DFT results

| Compound | Symmetry | System | Functional | Remark | Result | expt. |
|---|---|---|---|---|---|---|
| zincblende ZnS with 50% Cd cation substitution | - | stress-free, Zn24Cd24S48 SQS supercell, one configuration | PBEsol | not checked against measurements | cell parameter a 5.586 Å | - |
| orthorhombic zirconium disilicide (ZrSi2) | Cmcm | C49 structure with c the shortest and b the longest axis | RPBE | - | unit-cell edge length a 3.721 Å; lattice constant b 14.893 Å; lattice parameter c 3.695 Å | a = 3.706, b = 14.735, c = 3.672 Å (diffraction, on the paper's own axes) |
| Sc,V-codoped polar orthorhombic HfO2 (Pca2₁) with 9.38% Sc and 9.38% V on the cation sites | - | stress-free, Hf26Sc3V3O64 SQS supercell, one configuration | r²SCAN | not checked against measurements | cell parameter a 5.279 Å; b 4.999 Å; lattice constant c 5.049 Å | - |
| cubic zinc blende GaN with As replacing 4.17% of the anions | - | no external stress, supercell composition Ga48N46As2 | LDA | not checked against measurements | cell parameter a 4.503 Å | - |
| planar-constrained hexagonal h-AlN with 8.33% of the cations replaced by Li and 16.7% by Hf | - | stress-free, Al36Hf8Li4N48 SQS supercell, one configuration | r2SCAN+rVV10 | not checked against measurements | cell parameter a 3.391 Å; lattice constant c 4.225 Å | - |
| wurtzite-type ZnO containing Ce at 4.17% of cation sites and charge-balancing cation vacancies at 4.17% of cation sites | - | stress-free, Zn44Ce2O48 SQS supercell, one configuration | r2SCAN+rVV10 | not checked against measurements | cell parameter a 3.217 Å; lattice constant c 5.230 Å | - |
| polar orthorhombic (Pca21) Hf0.5Zr0.5O2 with Ta on 12.5% of the cation sites and N on 6.25% of the anion sites | - | stress-free, Hf14Zr14Ta4O60N4 SQS supercell, one configuration | HSE06 | not checked against measurements | cell parameter a 5.243 Å; b 5.024 Å; lattice constant c 5.062 Å | - |
| layered hexagonal (held flat) Zn0.67Mg0.33O with Li on 8.33% of the cation sites and compensating vacancies on 4.17% of the O sites | - | stress-free, one quasi-random Zn28Mg16Li4O46 cell | r²SCAN | not checked against measurements | cell parameter a 3.459 Å; lattice constant c 4.321 Å | - |
| Al,Mo-codoped polar orthorhombic HfO2 (Pca2₁) with 12.5% Al and 6.25% Mo on the cation sites | - | stress-free, Hf26Al4Mo2O64 SQS supercell, one configuration | r2SCAN+rVV10 | not checked against measurements | cell parameter a 5.257 Å; b 4.970 Å; lattice constant c 5.012 Å | - |
| rs-GaN with 6.25 cation% Zn and 2.08 cation% W | - | stress-free, Ga44Zn3WN48 SQS supercell, one configuration | r2SCAN+rVV10 | not checked against measurements | cell parameter a 4.224 Å | - |
| zinc blende ZnO with Y on 4.17% of the cation sites and compensating vacancies on 2.08% of the cation sites | - | stress-free, one quasi-random Zn45Y2O48 cell | LDA | not checked against measurements | cell parameter a 4.498 Å | - |
| vacancy-compensated Ge-doped rocksalt Zn0.67Mg0.33O (Ge on 4.17% and vacancies on 4.17% of all cation sites) | - | stress-free, Zn28Mg16Ge2O48 SQS supercell, one configuration | r²SCAN | not checked against measurements | cell parameter a 4.240 Å | - |
| CdS | F-43m | - | PBEsol | - | unit-cell edge length a 5.825 Å | a = 5.832 Å (cubic, 300 K) |
| Ge,Ce-codoped polar orthorhombic Hf0.5Zr0.5O2 (Pca2₁) with 6.25% Ge and 6.25% Ce on the cation sites | - | stress-free, Hf14Zr14Ge2Ce2O64 SQS supercell, one configuration | r2SCAN+rVV10 | not checked against measurements | cell parameter a 5.289 Å; b 5.054 Å; lattice constant c 5.074 Å | - |
| rock salt AlN with Li on 8.33% of the cation sites and Si on 16.7% of the cation sites | - | stress-free, one quasi-random Al36Si8Li4N48 cell | LDA | not checked against measurements | cell parameter a 3.991 Å | - |
| (Zn, O)-codoped Al0.67Sc0.33N in the layered hexagonal structure (buckling fixed at zero, 8.33% cation and 8.33% anion substitution, respectively) | - | stress-free, Al28Sc16Zn4N44O4 SQS supercell, one configuration | LDA | not checked against measurements | cell parameter a 3.405 Å; lattice constant c 4.281 Å | - |
| perovskite BaTiO3 supercell of 8 formula units with 2 Ti replaced by Er and 1 O removed | - | most favorable arrangement found, cell and ions relaxed, space group P1, referred to pseudo-cubic axes a ≤ b ≤ c | PBEsol | not checked against measurements | lattice parameter along the a axis 4.072 Å; lattice constant b 4.075 Å; lattice parameter c 4.101 Å; Vf.u. 68.06 Å³; mean metal–anion–metal bridging angle between octahedra 170.1 °; maximum angular distortion of the unit cell from 90° 0.2 ° | - |
| NaTaO3 in its perovskite form | - | P-1 phase, (110) film, biaxial strain of 0%, a ≤ b in pseudocubic notation | r2SCAN+rVV10 | not checked against measurements | lattice parameter along the a axis 3.865 Å; lattice constant b 3.872 Å; lattice parameter c 3.867 Å; Vf.u. 57.87 Å³; mean metal–anion–metal bridging angle between octahedra 155.5 °; maximum angular distortion of the unit cell from 90° 0.4 ° | - |
| GdScO3 in its perovskite form | - | (110) epilayer, +2% equibiaxial strain, Pnma, pseudocubic axes chosen so that a ≤ b | LDA | not checked against measurements | lattice parameter along the a axis 3.885 Å; lattice constant b 3.885 Å; lattice parameter c 3.982 Å; Vf.u. 60.03 Å³; mean metal–anion–metal bridging angle between octahedra 141.1 °; maximum angular distortion of the unit cell from 90° 2.9 ° | - |
| layered hexagonal (held flat) AlN with As on 2.08% of the anion sites | - | stress-free, Al48N47As cell | LDA | not checked against measurements | cell parameter a 3.293 Å; lattice constant c 4.154 Å | - |
| strontium- and hafnium-codoped wurtzite GaN, with 8.33% and 8.33% of cation sites occupied, respectively | - | stress-free, Ga40Sr4Hf4N48 SQS supercell, one configuration | r²SCAN | not checked against measurements | cell parameter a 3.285 Å; lattice constant c 5.270 Å | - |
| Gd,Ge-codoped polar orthorhombic (Pca2_1) Hf0.5Zr0.5O2 with Gd on 6.25% and Ge on 3.12% of the cation sites and compensating vacancies on 1.56% of the O sites | - | stress-free, Zr15Hf14Gd2GeO63 SQS supercell, one configuration | HSE06 | not checked against measurements | cell parameter a 5.269 Å; b 5.070 Å; lattice constant c 5.102 Å | - |
| ZB AlN containing 8.33% beryllium and 8.33% silicon (cation basis) | - | stress-free, Al40Be4Si4N48 SQS supercell, one configuration | PBEsol | not checked against measurements | cell parameter a 4.329 Å | - |
| perovskite CaTiO3 with 2 Gd for Ca and 1 Ca vacancy in 8 formula units | - | lowest arrangement found, stress-free, space group Pm, pseudocubic axes a ≤ b ≤ c | r2SCAN+rVV10 | not checked against measurements | lattice parameter along the a axis 3.801 Å; lattice constant b 3.804 Å; lattice parameter c 3.818 Å; Vf.u. 55.20 Å³ | - |